Simulation summary

crystal	symmetry	case	functional	remark	result	experiment
Ta$_{2}$NbRh	Fm$\bar{3}$m, #225	-	r²SCAN	-	width of the hyperbolic range of photon energy 0.00 eV; chroma C* 3; lightness L* 87; redness a* -3; yellowness b* 2; least plasma energy over polarisations 3.92 eV	-
calcite-type AlBO$_{3}$	-	temperature: 300	Boltzmann equation in r²SCAN	-	mean lattice thermal conductivity at 300 K by the Boltzmann equation in r2SCAN 44.29 W/(m K); lattice thermal conductivity in r2SCAN at 300 K in the worst direction 42.5 W/(m K); ratio of the best direction's lattice thermal conductivity to the worst's at 300 K by the Boltzmann equation in r2SCAN 1.06; mean width of the phonons, as a share of their frequency, at 300 K by the Boltzmann equation in r2SCAN 0.55 %; share of the lattice thermal conductivity that is tunnelling between modes at 300 K by the Boltzmann equation in r2SCAN 1.04 %	-
ordered CsHg$_{0.75}$Zn$_{0.25}$In$_{0.5}$Al$_{0.5}$Te$_{3}$	C2/c, #15	-	HSE	-	calculated band gap 1.90 eV	-
BeB$_{11}$C$_{3}$	Cm, #8	-	r²SCAN	-	volume 7.1 Å³ per atom	-
LaSbSiO$_{6}$	P$\bar{6}$c2, #188	-	HSE	-	volume 12.5 Å³ per atom	-
Mg2HfTiO6	R3	-	r²SCAN with the gap of HSE06, with independent particles	-	highest principal long-wave refractive index 2.01; energy of the single oscillator that stands for its dispersion 9.3 eV	-
LuHgF$_{5}$	C2/c, #15	-	PBE0	-	calculated band gap 5.57 eV	-
IrPTe	Pca21	-	HSE	-	calculated band gap 1.37 eV	-
Ag$_{3}$CdIn$_{4}$	P1, #1	(010) surface	r²SCAN+rVV10	-	surface energy 0.78 J/m²	-
chalcopyrite LiInTe2	I-42d	-	MPB, on r²SCAN+rVV10 with the gap of HSE06	-	shortest wavelength at which a waveguide's dispersion is anomalous 902 nm	-
TiRhPt6BeSi	Imm2	-	r²SCAN	-	volume 14.6 Å³ per atom	-
NaAgIn$_{2}$Se$_{4}$	P2/c, #13	(11$\bar{1}$) surface	r²SCAN+rVV10	-	surface energy 0.57 J/m²	-
ScRh$_{3}$C	Pm$\bar{3}$m, #221	gap: HSE06, wavelength: 365, period: 100, width: 30, height: 150	Meep, on r²SCAN	-	wire-grid extinction ratio at 365 nm 41.3 dB; wire-grid transmittance at 365 nm 63 %	-
YSc$_{2}$Al$_{9}$	Cmmm, #65	-	r²SCAN	-	phonon-limited resistivity at 300 K along the best direction in r2SCAN, with any correction for spin-orbit coupling 7.04 μΩ cm	-
Sr$_{2}$ScSbO$_{6}$	P2$_{1}$/c, #14	(11$\bar{2}$) surface	r²SCAN	-	surface energy 1.48 J/m²	-
Zr6RuOs2	I4/mmm	gap: HSE06, wavelength: 365, period: 100, width: 30, height: 150	Meep, on r²SCAN	-	wire-grid extinction ratio at 365 nm 38.3 dB; wire-grid transmittance at 365 nm 65 %	-
Cu$_{3}$Ge$_{2}$Si$_{3}$P$_{6}$	I$\bar{4}$3m, #217	(110) surface	r²SCAN	may be polar	surface energy 1.02 J/m²	-
Cs2InSbCl6	Fm-3m	(211) surface	r²SCAN+rVV10	-	surface energy 0.20 J/m²	-
YCo$_{4}$Ga	Cmmm, #65	-	revTPSS	-	net moment 0.00 μB per atom	YCo4Ga (alloy, P6/mmm): saturation moment per atom = 0.7167 μB (4 K, magnetisation to 9 T)
WTeI	F$\bar{4}$3m, #216	(100) surface	r²SCAN+rVV10	-	surface energy 0.33 J/m²	-
Zn3MnO4	P-43m	-	r²SCAN+U	-	calculated least direct gap 0.68 eV	-
double perovskite Sr$_{2}$AlSbO$_{6}$	-	-	r²SCAN	-	density-of-states mass of the electrons 0.33 mₑ; density-of-states mass of the holes 4.86 mₑ; electrons' least distance to the next band, among the states near their edge 2.90 eV; electron mass in the lightest direction 0.34 mₑ; electron mass in the heaviest direction 0.34 mₑ; distance from the electrons' edge to the other spin's 0.00 eV	-
CuAu$_{2}$O$_{4}$	I4$_{1}$/a, #88	temperature: 300, mass of: Au, mass: 63.5	Boltzmann equation in the hybrid HSE06, with Au's mass set to 63.5	without scattering by spins	lattice thermal conductivity along b at 300 K by the Boltzmann equation in HSE06, with one element's mass changed 12.27 W/(m K); lattice thermal conductivity along c at 300 K by the Boltzmann equation in HSE06, with one element's mass changed 99.15 W/(m K)	-
LiCa5Mg9P9S	P3m1	gap: G0W0, wavelength: 589, thickness: 500	G0W0 from r²SCAN	-	calculated band gap by G0W0 to which the spectrum is moved 1.81 eV; calculated band gap by G0W0 1.81 eV	-